Calculated properties

Experiment gives Ti3GeC2 (P63/mmc) a shear modulus of 142 GPa (300 K, ultrasonic pulse echo), a Young's modulus of 321 GPa (300 K, resonant ultrasound spectroscopy) and a Poisson's ratio of 0.19 (300 K, ultrasonic pulse echo). Within optB88-vdW, Ti3GeC2 [P63/mmc] is found to have a G (polycrystalline average) of 128 GPa, an E_iso of 310 GPa, an orientation-averaged Poisson's ratio of 0.210, an elastic modulus C11 of 355 GPa, an elastic modulus C12 of 93.9 GPa and an elastic modulus C13 of 94.8 GPa.
Experiment gives ZrCoSb (F-43m) a Young's modulus of 201 GPa. half-Heusler ZrCoSb was studied in BEEF-vdW, where its G (polycrystalline average) equals 76.6 GPa, its E_iso equals 192 GPa, its orientation-averaged Poisson's ratio equals 0.256, its elastic modulus C11 equals 259 GPa, its elastic modulus C12 equals 68.1 GPa and its elastic modulus C13 equals 68.1 GPa.
Measurements on KBr (Fm-3m) find a shear modulus of 7.9 GPa, a Young's modulus of 26.9 GPa (cubic, single crystal), a Poisson's ratio of 0.3 (rocksalt), a C11 of 35 GPa (NaCl type, single crystal) and a C12 of 5.8 GPa (cubic, single crystal, 298 K). B1 potassium bromide was studied in r2SCAN0, where its G (polycrystalline average) equals 8.78 GPa, its E_iso equals 22.3 GPa, its orientation-averaged Poisson's ratio equals 0.269, its elastic modulus C11 equals 38.9 GPa, its elastic modulus C12 equals 4.7 GPa and its elastic modulus C13 equals 4.7 GPa.
Within AM05, Fe2P [P-62m] is found to have a G (polycrystalline average) of 125 GPa, an E_iso of 320 GPa, an orientation-averaged Poisson's ratio of 0.277, an elastic modulus C11 of 391 GPa, an elastic modulus C12 of 187 GPa and an elastic modulus C13 of 150 GPa.
In the lab, LiNbO3 (R3c) shows a shear modulus of 68 GPa, a Young's modulus of 170 GPa, a Poisson's ratio of 0.261 (trigonal, single crystal, 298 K, Hill average of single-crystal constants, adiabatic, ultrasonic pulse), a C11 of 203 GPa (single crystal), a C12 of 53 GPa (single crystal, constant field) and a C13 of 75 GPa (trigonal, single crystal, 293 K, ultrasonic). ferroelectric LiNbO3 [R3c] was studied in PBE, where its G (polycrystalline average) equals 54.9 GPa, its E_iso equals 140 GPa, its orientation-averaged Poisson's ratio equals 0.273, its elastic modulus C11 equals 182 GPa, its elastic modulus C12 equals 57.7 GPa and its elastic modulus C13 equals 58.4 GPa.
In the lab, RbBr (Fm-3m) shows a shear modulus of 6.5 GPa (polycrystal, 298 K), a Young's modulus of 17 GPa (polycrystal, 298 K), a Poisson's ratio of 0.298 (rock salt, single crystal, 295 K, Hill average of single-crystal constants, ultrasonic pulse), a C11 of 31.7 GPa (rock-salt, single crystal, 300 K) and a C12 of 5 GPa (295 K). NaCl-type rubidium bromide was studied in vdW-DF3-opt2, where its G (polycrystalline average) equals 7.45 GPa, its E_iso equals 19.3 GPa, its orientation-averaged Poisson's ratio equals 0.292, its elastic modulus C11 equals 39.8 GPa, its elastic modulus C12 equals 3.2 GPa and its elastic modulus C13 equals 3.2 GPa.
Within PBE+D3, KAl3(SO4)2(OH)6 [R-3m, #166] is found to have a G (polycrystalline average) of 51.9 GPa, an E_iso of 122 GPa, an orientation-averaged Poisson's ratio of 0.178, an elastic modulus C11 of 183 GPa, an elastic modulus C12 of 46.1 GPa and an elastic modulus C13 of 25.8 GPa.
In experiments on Bi (R-3m), the shear modulus is 11.8 GPa (291 K), the Young's modulus is 32.5 GPa (polycrystal, 298 K), the Poisson's ratio is 0.33 (α-As type), the C11 is 63.7 GPa (single crystal, 295 K), the C12 is 24.5 GPa (4.2 K, ultrasonic pulse echo) and the C13 is 25.4 GPa (4.2 K, ultrasonic pulse echo). Within rev-vdW-DF2, rhombohedral bismuth is found to have a G (polycrystalline average) of 15.9 GPa, an E_iso of 41.3 GPa, an orientation-averaged Poisson's ratio of 0.298, an elastic modulus C11 of 74.2 GPa, an elastic modulus C12 of 23.1 GPa and an elastic modulus C13 of 23.3 GPa.